Simulation summary

rhombohedral MnNi3ScZr [R3m, No. 160] by r²SCAN -> shear modulus 76 GPa, tensile modulus 194 GPa
cubic Ni6SnY12 [Im-3, No. 204] by r²SCAN (remark: the magnetic order is undecided) -> net magnetic moment μ 0.09 μ_B/atom
C6H4O4N2 [P21/c] by r²SCAN+rVV10 -> self-trapped hole level depth 1.13 eV, STH binding energy 0.35 eV
monoclinic ordered Ga0.125Al0.875N [Cm, No. 8], (021)-oriented surface by r²SCAN -> E_surf 2.36 J m⁻²
trigonal B24Ru15V [P3m1, No. 156] by r²SCAN -> crystallographic density D_x 8.13 g/cm^3, signed distance to the hull of all other phases (positive above) 30 meV per atom, atomisation energy per atom 6.55 eV/atom, DOS at E_F 0.25 per eV per atom
monoclinic GaMg2N4P [Pc, No. 7] by r²SCAN+rVV10 -> formation enthalpy -1.06 eV/atom
tetragonal KNaNbO5Sm [P4/nmm, No. 129], (101)-oriented surface by r²SCAN -> E_surf 0.65 J m⁻²
cubic InPd2Zr [Fm-3m, No. 225] by r²SCAN -> shear modulus 36 GPa, tensile modulus 99 GPa
La7Ga16OsO36 [Cm] by r²SCAN -> crystallographic density D_x 6.21 g/cm^3, signed distance to the hull of all other phases (positive above) 91 meV per atom, atomisation energy per atom 5.52 eV/atom
monoclinic Lu2O7V2 [C2/m, No. 12] by r²SCAN+rVV10 (remark: the magnetic order is undecided) -> net magnetic moment μ 0.18 μ_B/atom; vs experiment: Lu2O7V2 (pyrochlore, Fd-3m): saturation moment per atom 0.169 μB (4.2 K)
tetragonal AgCdCuSiTe4 [I-4, No. 82] by HSE -> calculated energy gap 1.49 eV
β-MgMoO4 [C2/m, No. 12] by r²SCAN -> self-trapped hole level depth 2.33 eV, STH binding energy 0.75 eV
YAlO3 [Pnma] by an estimate of Ce³⁺'s light (r²SCAN+U ΔSCF and a learned potential's force constants) -> estimated Stokes shift for trivalent cerium 0.18 eV, estimated FWHM of each of the two Ce³⁺ emission bands at 300 K 175 meV
orthorhombic Ga4Lu3Ni2 [Pnma, No. 62], (102)-oriented surface, ISPIN = 1 by r²SCAN -> work function 3.58 eV
triclinic ordered Ga1.75Al0.25O3 [P-1, No. 2] by r²SCAN+rVV10 -> splitting between the lowest and next conduction bands at the conduction band minimum 3.08 eV, closest approach in energy of the top valence band to the next lower band around the VBM 0.02 eV, smallest principal effective mass of holes 2.53 m_0, effective hole mass m_h* along the direction of largest mass 9.18 m_0, splitting between the spin-up and spin-down valence band maxima 0.00 eV, splitting between the top two valence bands at the VBM 0.07 eV
orthorhombic GeMn8 [Fmmm, No. 69], (010)-oriented surface by RPBE (remark: relaxed again into space group I4/mmm, with a volume 17% smaller than its try's) -> H adsorption energy (RPBE) -0.57 eV, ΔE_OH* (RPBE) -1.02 eV, RPBE ΔΔE_ads (H − OH) 0.45 eV